{"compound": "Ta2PdS6", "space_group": "C2/m", "system": "+2% biaxial strain in the (100) plane", "method": "N12", "calculated band gap E_g [eV]": 0.00, "measured": "Ta2PdS6 (C2/m): band gap = 0.82 eV (nanostructure, 3 layers)"}
{"compound": "C16H4Cl4As4", "space_group": "P-1", "system": "at 1.5 GPa", "method": "HISS", "calculated band gap E_g [eV]": 0.00}
{"compound": "SnO2", "space_group": "Fd-3m", "system": "+4.5% shear strain between [110] and [001]", "method": "r2SCAN", "calculated band gap E_g [eV]": 2.43, "measured": "unstrained SnO2 (rutile, P42/mnm): band gap = 3.59 eV"}
{"compound": "RuCoSi", "space_group": "P4/nmm", "system": "+1.5% biaxial strain in the (001) plane", "method": "r2SCAN", "calculated band gap E_g [eV]": 0.00}
{"compound": "Li3CuCl4", "space_group": "R3m", "method": "HSE06", "calculated band gap E_g [eV]": 3.65}
{"compound": "Na2Li2MoO4", "space_group": "C2/m", "method": "optB88-vdW", "calculated band gap E_g [eV]": 0.00}
{"compound": "TaNb2MoCo8", "space_group": "P3m1", "system": "at 5 GPa", "method": "HISS", "remark": "doubtful: the cell isn't fully relaxed", "calculated band gap E_g [eV]": 0.00}
{"compound": "AgCdHgBSe4", "space_group": "I-4", "system": "+2% strain applied along the [100] axis", "method": "GW (G0W0 from r2SCAN)", "calculated band gap E_g [eV]": 0.73}
{"compound": "BaTa4C6", "space_group": "P4/mmm", "system": "-1% strain applied along the [110] axis", "method": "PBEsol", "calculated band gap E_g [eV]": 0.00}
{"compound": "Mg2ZrPbO6", "space_group": "R3", "method": "TPSS", "calculated band gap E_g [eV]": 2.25}
{"compound": "W3Pd2", "space_group": "I4/mmm", "method": "HSE06", "calculated band gap E_g [eV]": 0.00}
{"compound": "Fe4CoAl2", "space_group": "R-3m", "system": "at 4 GPa", "method": "PBEsol+DMFT", "calculated band gap E_g [eV]": 0.00}